DFT results

| compound | symmetry | case | functional | remark | result | experimental value |
|---|---|---|---|---|---|---|
| hexagonal Ga3PtAg3Ge2 | P-62m | - | PET-MAD-S 1.6 (machine-learned potential) | - | elastic constant C11 89.92 GPa; elastic constant C12 102.7 GPa; elastic constant C13 73.32 GPa; elastic constant C33 66.42 GPa; elastic constant C44 -2.83 GPa | - |
| scheelite lutetium orthoniobate | - | - | MACE-MPA-0 (machine-learned potential) | doubtful: the cell is unstable against strain in DFT | elastic constant C11 271.7 GPa; elastic constant C12 123.7 GPa; elastic constant C13 72.14 GPa; elastic constant C33 209.1 GPa; elastic constant C44 35.02 GPa | - |
| tetragonal CSe2 (carbon diselenide) | P42/mnm | - | MACE-MPA-0+D3(BJ) (machine-learned potential) | - | elastic constant C11 9.77 GPa; elastic constant C12 10.34 GPa; elastic constant C13 13.76 GPa; elastic constant C33 18.77 GPa; elastic constant C44 4.12 GPa | - |
| rhombohedral AgCoSb6 | R-3 | - | hybrid DFT (HSE06) | doubtful: the cell is unstable against strain in DFT | elastic constant C11 35.31 GPa; elastic constant C12 126.4 GPa; elastic constant C13 47.29 GPa; elastic constant C33 89.82 GPa; elastic constant C44 18.41 GPa | - |
| tetragonal Al2Mo | I4/mmm | - | DFT-PBEsol | doubtful: the cell is unstable against strain in DFT | elastic constant C11 117.7 GPa; elastic constant C12 209.9 GPa; elastic constant C13 114.5 GPa; elastic constant C33 215.2 GPa; elastic constant C44 83.05 GPa | - |
| cubic Au2YAl | Fm-3m | - | PET-OMAD-S (machine-learned potential) | - | elastic constant C11 125.8 GPa; elastic constant C12 95.21 GPa; elastic constant C44 -8.20 GPa | - |
| trigonal Ga4Cu2AgIr | P3m1 | - | MACE-MPA-0 (machine-learned potential) | - | elastic constant C11 137.4 GPa; elastic constant C12 97.40 GPa; elastic constant C13 74.69 GPa; elastic constant C33 149.6 GPa; elastic constant C44 10.82 GPa | - |
| tetragonal CaGeAs2 | I-42d | pressure: 0.5 GPa | DFT-PBEsol | - | elastic constant C11 113.9 GPa; elastic constant C12 49.75 GPa; elastic constant C13 33.74 GPa; elastic constant C33 36.75 GPa; elastic constant C44 8.55 GPa | - |
| Au2TiF6 | P-31m | - | DFT (r2SCAN) | doubtful: the cell is unstable against strain in DFT | elastic constant C11 66.50 GPa; elastic constant C12 57.43 GPa; elastic constant C13 74.93 GPa; elastic constant C33 184.7 GPa; elastic constant C44 -30.07 GPa | - |
| tetragonal Pb5AuSc | P4/mmm | - | PET-OMAD-S (machine-learned potential) | - | elastic constant C11 50.30 GPa; elastic constant C12 55.59 GPa; elastic constant C13 48.77 GPa; elastic constant C33 63.24 GPa; elastic constant C44 2.74 GPa | - |
| trigonal ordered Na0.5K2.5P | P3m1 | - | PET-OMat-S (machine-learned potential) | doubtful: the cell is unstable against strain in DFT | elastic constant C11 14.07 GPa; elastic constant C12 24.13 GPa; elastic constant C13 4.25 GPa; elastic constant C33 33.66 GPa; elastic constant C44 1.46 GPa | - |
| cubic NbCdF6 | Fm-3m | constrained to the PbNbF6 lattice | DFT (LDA) | - | elastic constant C11 -4.98 GPa; elastic constant C12 -53.99 GPa; elastic constant C44 -2.66 GPa | - |
| Ti2MoGa2 | P4/mbm | - | PET-OMat-S (machine-learned potential) | - | elastic constant C11 -296.6 GPa; elastic constant C12 670.5 GPa; elastic constant C13 90.65 GPa; elastic constant C33 207.8 GPa; elastic constant C44 94.84 GPa | - |
| trigonal ZrSi5C3Ge3 | P3m1 | - | PET-MAD-S 1.6 (machine-learned potential) | - | elastic constant C11 157.7 GPa; elastic constant C12 71.63 GPa; elastic constant C13 105.3 GPa; elastic constant C33 259.6 GPa; elastic constant C44 -24.32 GPa | - |
| tetragonal Al3Co2Cu | I4/mmm | - | EAM (force field) | - | elastic constant C11 174.9 GPa; elastic constant C12 42.57 GPa; elastic constant C13 99.64 GPa; elastic constant C33 88.53 GPa; elastic constant C44 64.98 GPa | - |
| HfTaW2Ge2 | P4mm | - | hybrid DFT (HSE06) | doubtful: the cell is unstable against strain in DFT | elastic constant C11 197.4 GPa; elastic constant C12 281.6 GPa; elastic constant C13 142.6 GPa; elastic constant C33 397.3 GPa; elastic constant C44 79.23 GPa | - |
| hexagonal GeO (germanous oxide) | P63mc | - | r2SCAN+rVV10 | doubtful: the cell is unstable against strain in DFT | elastic constant C11 30.46 GPa; elastic constant C12 101.0 GPa; elastic constant C13 11.49 GPa; elastic constant C33 32.48 GPa; elastic constant C44 14.57 GPa | - |
| cubic TaRb2Br6 | Fm-3m | constrained to the Cs2TaBr6 lattice | hybrid DFT (HSE06) | doubtful: the result may have an error that comes from the set-up or the analysis | elastic constant C11 -5.87 GPa; elastic constant C12 -16.43 GPa | - |
| bcc copper | - | pressure: 2 GPa | PET-OMat-S (machine-learned potential) | - | elastic constant C11 145.4 GPa; elastic constant C12 158.9 GPa; elastic constant C44 103.2 GPa | - |
| B7NP6 | I-4m2 | - | PET-OMat-S (machine-learned potential) | - | elastic constant C11 387.8 GPa; elastic constant C12 25.87 GPa; elastic constant C13 73.59 GPa; elastic constant C33 357.4 GPa; elastic constant C44 -811.1 GPa | - |
| double perovskite barium manganese tungstate | Fm-3m | - | DFT-PBEsol | not the ground state | elastic constant C11 67.76 GPa; elastic constant C12 111.0 GPa; elastic constant C44 76.44 GPa; largest spin moment on one atom 4.320 μB | ordered moment 4.5 μB (cubic double perovskite, for Mn, 2 K, neutron powder diffraction) |
| hexagonal LiLuO2 | P63/mmc | - | DFT-PBEsol | - | elastic constant C11 190.7 GPa; elastic constant C12 68.80 GPa; elastic constant C13 50.16 GPa; elastic constant C33 249.3 GPa; elastic constant C44 -4.39 GPa | - |
| cubic Ta (elemental tantalum) | Fm-3m | - | DFT-PBEsol | doubtful: the cell is unstable against strain in DFT | elastic constant C11 102.3 GPa; elastic constant C12 253.9 GPa; elastic constant C44 51.98 GPa | - |
| trigonal NiCoPt | P3m1 | - | SevenNet-0 (machine-learned potential) | - | elastic constant C11 342.8 GPa; elastic constant C12 195.3 GPa; elastic constant C13 92.10 GPa; elastic constant C33 256.7 GPa; elastic constant C44 -189.2 GPa | - |
| TaMo4Ni | P3m1 | - | EAM (force field) | - | elastic constant C11 172.9 GPa; elastic constant C12 90.04 GPa; elastic constant C13 63.62 GPa; elastic constant C33 204.6 GPa; elastic constant C44 16.01 GPa | - |
| tetragonal AlGa2P2As | I4/mmm | - | PET-OMAD-S (machine-learned potential) | - | elastic constant C11 127.7 GPa; elastic constant C12 95.95 GPa; elastic constant C13 39.74 GPa; elastic constant C33 191.5 GPa; elastic constant C44 -27.47 GPa | - |
| tetragonal CoTi2 | I4/mcm | - | DFT (r2SCAN) | doubtful: the cell is unstable against strain in DFT | elastic constant C11 180.3 GPa; elastic constant C12 197.6 GPa; elastic constant C13 82.64 GPa; elastic constant C33 271.3 GPa; elastic constant C44 34.88 GPa | - |
| tetragonal Mg5Ag | I4/mcm | constrained to the AgCd5 lattice | PET-OMat-S (machine-learned potential) | - | elastic constant C11 37.40 GPa; elastic constant C12 38.84 GPa; elastic constant C13 23.81 GPa; elastic constant C33 80.00 GPa; elastic constant C44 9.06 GPa | - |
| tetragonal Mo (molybdenum) | I4/mmm | - | DFT-PBEsol | doubtful: the cell is unstable against strain in DFT | elastic constant C11 402.6 GPa; elastic constant C12 223.4 GPa; elastic constant C13 188.3 GPa; elastic constant C33 352.9 GPa; elastic constant C44 38.50 GPa | - |
| tetragonal AlAg6Zr | P4/mmm | - | MACE-MPA-0 (machine-learned potential) | - | elastic constant C11 150.4 GPa; elastic constant C12 26.66 GPa; elastic constant C13 79.44 GPa; elastic constant C33 120.7 GPa; elastic constant C44 45.46 GPa | - |
| tetragonal SnBeGe2P4 | I-4 | - | PET-OMAD-S (machine-learned potential) | - | elastic constant C11 74.67 GPa; elastic constant C12 69.24 GPa; elastic constant C13 53.39 GPa; elastic constant C33 46.89 GPa; elastic constant C44 4.36 GPa | - |
| Al2CF2 | R-3m | - | SevenNet-l3i5+D3(BJ) (machine-learned potential) | doubtful: it relaxed to a cell whose proportions differ from the given one's by over 8% | elastic constant C11 370.2 GPa; elastic constant C12 145.1 GPa; elastic constant C13 72.39 GPa; elastic constant C33 168.2 GPa; elastic constant C44 -20.65 GPa | - |